Q: What does r2SCAN give for Al4Te3Se3 in Cm?
A: The theoretical band gap is 2.61 eV.

Q: What does HSE06 give for AgGa4AlSe8 in P-42m?
A: The theoretical band gap is 1.49 eV.

Q: What does PBEsol0 give for C3H6CrN2O6 in P21/m ((001) plane strained biaxially by -1.5%)?
A: The theoretical band gap is 3.59 eV.

Task: estimate the GW (G0W0 from HSE06) result for ruthenium tetraoxide in I-42m.
Answer: theoretical band gap 5.92 eV

Task: estimate the PBEsol result for Sc6O in P-31m.
Answer: theoretical band gap 0.00 eV

Q: What does HSE06 give for CaMgPH in R-3m?
A: The theoretical band gap is 2.06 eV.

Task: estimate the HSE06 result for CdGeZn2O4 in P2/m.
Answer: theoretical band gap 1.75 eV

Q: What does evGW0@r²SCAN give for CdZn3SiO6 in R3m?
A: The theoretical band gap is 1.71 eV.

Q: What does PBEsol give for manganese monosulfide in P42/mnm?
A: The theoretical band gap is 1.06 eV.

Task: estimate the HSE06 result for Sr6TeS4Se in C2/m.
Answer: theoretical band gap 2.97 eV

Q: What does HSE06 give for CoNiAl2 in P21/m (on the lattice of CoNiSi2)?
A: The theoretical band gap is 0.00 eV.

Q: What does r2SCAN give for Ge2Sn3ZnO6 in P4mm (0.5 GPa)?
A: The theoretical band gap is 0.93 eV.

Task: estimate the B1WC result for Cd2MoWO8 in I-4.
Answer: theoretical band gap 4.04 eV

Task: estimate the rev-vdW-DF2 result for MnSeSN3Cl2 in P-1.
Answer: theoretical band gap 0.64 eV

Q: What does HSE06 give for magnesium metasilicate post-perovskite (uniaxial strain ∥ [100]: -1.2%)?
A: The theoretical band gap is 7.21 eV.
Experiment gives unstrained MgSiO3 (enstatite, Pbca) a band gap of 8.8 eV (300 K, normal-incidence specular reflectance).

Q: What does HSE06+D3(BJ) give for C12H8AgN5S3 in C2 (remark: doubtful)?
A: The theoretical band gap is 0.24 eV.

Q: What does HSE06 give for MgMnF6 in Fm-3m (spins up-up-down-down)?
A: The theoretical band gap is 5.16 eV.

Task: estimate the HSE06+D3 result for C12H10Br2ZnN2O4 in P-1 (keeping the C12H10Cl2ZnN2O4 lattice).
Answer: theoretical band gap 2.91 eV

Task: estimate the HSE06 result for PtLi7 in Fm-3m (+3% biaxial strain in the (001) plane).
Answer: theoretical band gap 0.00 eV

Task: estimate the r2SCAN result for Zr3Fe8Zn in R3m (ferromagnetic).
Answer: theoretical band gap 0.00 eV

Q: What does HSE06 give for zinc telluride in P6422 (6 GPa)?
A: The theoretical band gap is 1.55 eV.
In the lab, ZnTe (F-43m) at ambient pressure shows a band gap of 2.39 eV (2 K).

Task: estimate the LDA result for VRuGa in P63/mmc (keeping the VNiGa lattice).
Answer: theoretical band gap 0.00 eV

Task: estimate the r2SCAN result for Nb5Te4 in I4/m (uniaxial strain ∥ [001]: +1%).
Answer: theoretical band gap 0.00 eV

Task: estimate the HSE06+D3(BJ) result for C10H24P2O4 in C2/m.
Answer: theoretical band gap 4.87 eV

Task: estimate the BEEF-vdW result for WTi2IrO8 in Cmm2.
Answer: theoretical band gap 0.00 eV

Q: What does TM give for RuAl3 in P63/mmc?
A: The theoretical band gap is 0.00 eV.

Q: What does PBEsol give for 2H-strontium nickelate ((11-20) plane strained biaxially by +1.6%)?
A: The theoretical band gap is 1.01 eV.

Q: What does rVV10 give for InSnCrCl6 in P3 (applied [1-100]–[11-20] shear of +4.5%)?
A: The theoretical band gap is 1.44 eV.

Task: estimate the HSE06 result for Nb2Ni in Fmmm (keeping the Nb2Pd lattice).
Answer: theoretical band gap 0.00 eV

Q: What does r2SCAN give for Zr4PtCu in I422 (-1% biaxial strain in the (100) plane)?
A: The theoretical band gap is 0.00 eV.

Task: estimate the N12-SX result for Ga5AlP3As3 in P3m1.
Answer: theoretical band gap 1.93 eV

Q: What does GLLB-SC give for cadmium(II) telluride (applied [001]–[110] shear of +3%)?
A: The theoretical band gap is 1.22 eV.
Measurements on unstrained CdTe (zinc blende, F-43m) find a band gap of 1.5 eV.